Calculated properties

Within PBEsol, the ZnLi(110) surface [Pm-3m] (slab thickness = 8.6 Å) is found to have a workfunction of 3.3 eV. the Cu3Au-type Pt3Mn(111) surface (slab thickness = 11.2 Å) was studied in r2SCAN, where its degree of spin polarisation around EF equals 17.01 % and its maximum local spin moment equals 4.197 μB. Within PBE, Te substituting for Sb (site 1 of 2) in Ga3As2Sb [P3m1] (1 in 6) is found to have a lattice parameter a of 4.216 Å, a c of 20.45 Å, an avg. dopant–NN distance (4 neighbors) of 2.748 Å and a per-atom volume change ΔV/V0 of 0.974 %. In the lab, ZnF2 (P42/mnm) shows a formation enthalpy of -764.4 kJ/mol (298 K, fluorine bomb calorimetry). Within r2SCAN, zinc difluoride [P6222] is found to have an E_f of -2.4 eV atom⁻¹. the SnZrO4(001) surface [I41/amd] (slab thickness = 3.4 Å) was studied in PBE0@PBE, where its theoretical bandgap energy equals 2.3 eV. Al2In2PAs3 [Pmm2] was studied in PET-OMat-S (machine-learned potential), where its bulk modulus equals 60 GPa. When Ag3AsS3 (R3c) is measured, the band gap is 1.85 eV (proustite, powder, diffuse reflectance spectroscopy). silver thioarsenite [R3c] was studied in PBEsol, where its theoretical widest DOS gap near the Fermi level EF equals 0.819 eV and its theoretical HOMO-LUMO energy gap ΔEHL equals 0.819 eV. the CdV2Sc2Mg(100) surface [Cmmm] (slab thickness = 7.6 Å) was studied in PBEsol, where its surface energy γ equals 1.4 J/m². Within PBE, the InLi4Na2Sb(10-10) surface [R-3m] (slab thickness = 4.2 Å) is found to have a workfunction of 2.0 eV. InAl3 [I4/mmm] was studied in PBEsol, where its average volume per atom equals 19 Å3/atom. Within PBE, ZrSi2N4 [P21/m] is found to have a theoretical bandgap energy of 1.9 eV. Within LDA, the (11-20) surface of ferroelectric LiNbO3 [R3c] (10.4 Å film) is found to have a VBM depth below vacuum of 7.0 eV.